According to DFT-LDA, normal spinel magnesium aluminate has an isotropic shear modulus of 104 GPa, an isotropic modulus of elasticity E of 265 GPa, an isotropic Poisson's ratio of 0.282, an elastic modulus C$_{11}$ of 283 GPa, an elastic modulus C$_{12}$ of 162 GPa and an elastic modulus C$_{13}$ of 162 GPa. In the lab, MgAl2O4 (Fd-3m) shows a shear modulus of 112 GPa (ceramic, 298 K, extrapolated to zero porosity), a Young's modulus of 280 GPa (ceramic, 298 K, extrapolated to zero porosity), a Poisson's ratio of 0.26 (spinel, ceramic, Raytran spinel), a C11 of 282.9 GPa (spinel, single crystal, 298 K, adiabatic, synthetic crystal, ultrasonic pulse-echo-overlap) and a C12 of 154 GPa (spinel, single crystal, 298 K, adiabatic).
At the DFT-LDA level, cubic scandium fluoride shows an isotropic shear modulus of 45.2 GPa, an isotropic modulus of elasticity E of 119 GPa, an isotropic Poisson's ratio of 0.314, an elastic modulus C$_{11}$ of 281 GPa, an elastic modulus C$_{12}$ of 19.5 GPa and an elastic modulus C$_{13}$ of 19.5 GPa.
According to vdW-DF3-opt2, AlB2-type tantalum diboride (space group No. 191) has an isotropic shear modulus of 198 GPa, an isotropic modulus of elasticity E of 491 GPa, an isotropic Poisson's ratio of 0.237, an elastic modulus C$_{11}$ of 604 GPa, an elastic modulus C$_{12}$ of 143 GPa and an elastic modulus C$_{13}$ of 217 GPa. Measurements on TaB2 (P6/mmm) find a shear modulus of 228 GPa (powder) and a Young's modulus of 550 GPa.
According to B3LYP, cubic potassium niobate has an isotropic shear modulus of 123 GPa, an isotropic modulus of elasticity E of 304 GPa, an isotropic Poisson's ratio of 0.234, an elastic modulus C$_{11}$ of 405 GPa, an elastic modulus C$_{12}$ of 82.4 GPa and an elastic modulus C$_{13}$ of 82.4 GPa. Experimentally, KNbO3 (Pm-3m) has a C11 of 255 GPa (cubic, high-temperature cubic phase) and a C12 of 80 GPa (cubic perovskite).
At the revPBE+D3 level, hexagonal WC (space group P-6m2) shows an isotropic shear modulus of 302 GPa, an isotropic modulus of elasticity E of 726 GPa, an isotropic Poisson's ratio of 0.203, an elastic modulus C$_{11}$ of 744 GPa, an elastic modulus C$_{12}$ of 245 GPa and an elastic modulus C$_{13}$ of 178 GPa. Experiment gives it a shear modulus of 282 GPa (hexagonal), a Young's modulus of 710 GPa, a Poisson's ratio of 0.22 (298 K), a C11 of 720 GPa (single crystal), a C12 of 254 GPa (single crystal, ultrasonic pulse-echo) and a C13 of 267 GPa (single crystal).
At the LAK level, β-silicon carbide shows an isotropic shear modulus of 211 GPa, an isotropic modulus of elasticity E of 480 GPa, an isotropic Poisson's ratio of 0.138, an elastic modulus C$_{11}$ of 419 GPa, an elastic modulus C$_{12}$ of 122 GPa and an elastic modulus C$_{13}$ of 122 GPa. In the lab, it shows a shear modulus of 168 GPa (β, single crystal, unrelaxed, resolved on {111}<110> slip system, from measured elastic constants), a Young's modulus of 466 GPa (β (cubic), bulk value), a Poisson's ratio of 0.17 (β), a C11 of 395 GPa and a C12 of 142 GPa (zinc blende (3C, beta), quoted earlier experiment).
According to PBE0, gillespite (BaFeSi$_{4}$O$_{10}$) has an isotropic shear modulus of 29.8 GPa, an isotropic modulus of elasticity E of 80.3 GPa, an isotropic Poisson's ratio of 0.348, an elastic modulus C$_{11}$ of 175 GPa, an elastic modulus C$_{12}$ of 87.4 GPa and an elastic modulus C$_{13}$ of 56.4 GPa.
According to DFT-LDA, CuSe$_{3}$Br (space group No. 53) has an isotropic shear modulus of 14.7 GPa, an isotropic modulus of elasticity E of 37.5 GPa, an isotropic Poisson's ratio of 0.271, an elastic modulus C$_{11}$ of 85.3 GPa, an elastic modulus C$_{12}$ of 13.8 GPa and an elastic modulus C$_{13}$ of 27.7 GPa.
At the PBE+U level, olivine cobalt orthosilicate shows an isotropic shear modulus of 51.2 GPa, an isotropic modulus of elasticity E of 136 GPa, an isotropic Poisson's ratio of 0.324, an elastic modulus C$_{11}$ of 173 GPa, an elastic modulus C$_{12}$ of 88.2 GPa and an elastic modulus C$_{13}$ of 85.0 GPa. In experiments on it, the shear modulus is 62 GPa (olivine, single crystal, 298 K, Hill average of single-crystal constants, resonance) and the Poisson's ratio is 0.317 (300 K, isotropic aggregate average, from elastic constants).
According to revPBE, alpha-WB (space group I41/amd) has an isotropic shear modulus of 198 GPa, an isotropic modulus of elasticity E of 496 GPa, an isotropic Poisson's ratio of 0.253, an elastic modulus C$_{11}$ of 545 GPa, an elastic modulus C$_{12}$ of 229 GPa and an elastic modulus C$_{13}$ of 228 GPa. Measurements on WB (β, orthorhombic Bf CrB-type, Cmcm) find a Young's modulus of 608 GPa.
At the vdW-DF-cx level, γ′-trinickel aluminide (space group No. 221) shows an isotropic shear modulus of 94.4 GPa, an isotropic modulus of elasticity E of 244 GPa, an isotropic Poisson's ratio of 0.295, an elastic modulus C$_{11}$ of 268 GPa, an elastic modulus C$_{12}$ of 164 GPa and an elastic modulus C$_{13}$ of 164 GPa. Experimentally, Ni3Al (Pm-3m) has a shear modulus of 77 GPa (γ', polycrystalline average), a Young's modulus of 200 GPa, a Poisson's ratio of 0.3 (L1_2), a C11 of 223 GPa (single crystal, 300 K) and a C12 of 148.6 GPa (cubic L12, single crystal).
According to PBE0, sphene (calcium titanium silicate) (space group No. 15) has an isotropic shear modulus of 79.1 GPa, an isotropic modulus of elasticity E of 199 GPa, an isotropic Poisson's ratio of 0.257, an elastic modulus C$_{11}$ of 199 GPa, an elastic modulus C$_{12}$ of 81.2 GPa and an elastic modulus C$_{13}$ of 66.1 GPa.